First-principles data

| crystal | space group | case | theory | remark | result | expt. |
|---|---|---|---|---|---|---|
| Au4NCl | I-4m2 | - | DFT (r2SCAN) | - | density of states within about 0.2 eV of the Fermi level 0.184 states/eV per atom | - |
| GaInNSb | P3m1, No. 156 | - | RPBE | doubtful | mean Fermi velocity 4.129 10⁵ m/s | - |
| Ba2GeO4 | I4/mmm | - | HSE06@PBE | - | calculated band gap 3.64 eV | - |
| TiCr2Ta2C5 | I4/mmm, No. 139 | - | DFT (r2SCAN) | - | net moment 0.49 μB per atom | - |
| WTiO5 | I4mm, No. 107 | - | optB88-vdW | - | volume 17.6 Å³ per atom | - |
| Zn3InAlO6 | R3m | -1% uniaxial strain along [0001] | PET-MAD-S 1.6 (machine-learned potential) | - | volume 11.4 Å³ per atom | - |
| WZ gallium(III) arsenide | - | uniaxially strained by +1.2% along [0001] | Tersoff (force field) | - | lowest optical phonon at the zone centre (negative if imaginary) 93.18 cm⁻¹ | - |
| ordered AlP0.5As0.5 | R3m, No. 160 | - | PBE0@PBE | - | calculated band gap 2.66 eV | - |
| Heusler FeCo2In | Fm-3m | +2% uniaxial strain along [111], other dimensions held | DFT-PBE | doubtful | density of states within about 0.2 eV of the Fermi level 0.376 states/eV per atom; spin polarisation near the Fermi level 9.84 % | - |
| NiCo2Ta3Si3 | P3m1, No. 156 | - | PET-OMat-S (machine-learned potential) | - | volume 15.2 Å³ per atom | - |
| Ru2SrAs2 | I4/mmm, No. 139 | - | DFT-PBEsol | without LO-TO splitting | top optical phonon 280 cm⁻¹ | - |
| In2Ga2AsSb3 | Cm | +0.5% biaxial strain in the (001) plane | DFT-PBEsol | - | calculated band gap 0.00 eV | - |
| AlTa3C2 | P63/mmc, No. 194 | under biaxial strain of +2.4% in the (10-10) plane, other dimensions fixed | DFT-PBE | - | calculated band gap 0.00 eV | - |
| MgZnSiSe4 | C2/m | - | DFT-PBE | doubtful: the gap is so narrow that the bands may be inverted | hole mass (harmonic mean over directions) 0.577 m_e | - |
| HgBa2TeO6 | Fm-3m, No. 225 | - | PET-OMat-S (machine-learned potential) | without LO-TO splitting | top optical phonon 649 cm⁻¹ | - |
| L12 PdCu3 | Pm-3m | - | DFT-PBEsol | - | density of states within about 0.2 eV of the Fermi level 0.378 states/eV per atom | - |
| Ni5Pt4Fe2Mn | Pmmm, No. 47 | - | DFT-PBE | doubtful: it includes the strain energy of another functional's geometry | energy of formation -0.20 eV per atom | - |
| dirubidium hexafluoromanganate (Rb2MnF6) | Fm-3m, No. 225 | - | HSEsol | - | largest spin moment on one atom 2.894 μB | - |
| Mo2Nb2Se5S | Pm, No. 6 | - | vdW-DF-cx | - | density of states within about 0.2 eV of the Fermi level 0.429 states/eV per atom | - |
| rocksalt hafnium mononitride | - | +2.25% (001) biaxial strain | DFT-PBE | - | volume 12.2 Å³ per atom | unstrained HfN (Fm-3m): volume 11.53 Å³/atom (diffraction) |
| V2Ta3N5 | Amm2, No. 38 | - | MACE-MPA-0 (machine-learned potential) | - | bulk modulus 327 GPa | - |
| WGeSi | I4mm | +1% biaxial strain in the (001) plane | revPBE | - | volume 14.9 Å³ per atom | - |
| SnSi2 | I-4m2, No. 119 | lattice fixed to that of GeSi2 | MACE-MPA-0 (machine-learned potential) | - | bulk modulus 145 GPa | - |
| CoO | R-3m | - | DFT-PBEsol | - | volume 8.8 Å³ per atom | CoO (Fm-3m): volume 9.71 Å³/atom (diffraction) |
| NaAgO | I4/mmm | +2% uniaxial strain along [001], other dimensions held | PET-MAD-S 1.6 (machine-learned potential) | - | energy relative to the unstrained cell 1.685 meV/atom; uniaxial stress, positive in tension 1.531 GPa | - |
| SnPtS2Se2 | P2/m | - | DFT (LDA) | - | energy of formation -0.48 eV per atom | - |
| Mo2PtAg | Pmm2 | -3.6% uniaxial strain along [010], other dimensions held | EAM (force field) | - | energy relative to the unstrained cell 16.78 meV/atom; uniaxial stress, positive in tension -9.170 GPa | - |
| Hf3N2 | R3m, No. 160 | +1.6% (10-10) biaxial strain | DFT-PBEsol | - | density of states within about 0.2 eV of the Fermi level 0.545 states/eV per atom; energy relative to the unstrained cell 8.559 meV/atom; mean in-plane stress, positive in tension 6.484 GPa | - |
| Cu2Mn | Pnma, No. 62 | - | DFT-PBE | - | net moment 0.00 μB per atom | - |
| wurtzite CdS | P63mc | +1.6% biaxial strain in the (0001) plane, other dimensions held | DFT-PBE | doubtful | mean electronic relative permittivity 6.199; long-wavelength refractive index (mean over directions) 2.490 | unstrained CdS (P63mc): refractive index 2.5 (average index); unstrained CdS (wurtzite, P63mc): electronic permittivity 5.31 |
| HfTi3O8 | P-4m2 | - | DFT (r2SCAN) | - | calculated smallest direct gap 2.743 eV | - |
| RuHfSr2O6 | C2/m, No. 12 | - | DFT (r2SCAN) | - | density of states within about 0.2 eV of the Fermi level 0.271 states/eV per atom; spin polarisation near the Fermi level -100 %; largest spin moment on one atom 1.475 μB | - |